Task: estimate the r2SCAN result for Sn4CoFe in I422 (remark: doubtful).
Answer: formation energy 0.13 eV/atom

Q: What does HSE06+D3(BJ) give for XeF4 in I4/m (at 4 GPa)?
A: The mean electron effective mass is 1.66 m_e.

Q: What does PBEsol give for Ga2HfFeMn in I-4m2?
A: The lowest optical phonon at the zone centre (negative if imaginary) is 92.00 cm⁻¹.

Task: estimate the vdW-DF3-opt1 result for ZrHf4SSe9 in P3m1.
Answer: volume 24.4 Å³/atom

Q: What does GFN1-xTB (tight binding) give for Mo2NbHfS8 in P-6m2?
A: The density of states within about 0.4 eV of the Fermi level is 0.309 states/eV per atom.

Q: What does PET-OMAD-S (machine-learned potential) give for Mg2Hg3S5 in I-4m2?
A: The formation energy is -0.68 eV/atom.

Task: estimate the PBEsol result for CuCs2Cl3Br in I4mm.
Answer: calculated band gap 0.00 eV

Task: estimate the LDA result for I in I4/mmm.
Answer: volume 35.5 Å³/atom
Measurements on I (Cmce) find a volume of 42.63 Å³/atom (diffraction).